How well do first-principles methods describe C6H4N6 (P21/c)?

Volume. Measurements give 11.14 Å³/atom (100 K, diffraction). Calculations give 10.64 Å³/atom with r²SCAN+rVV10.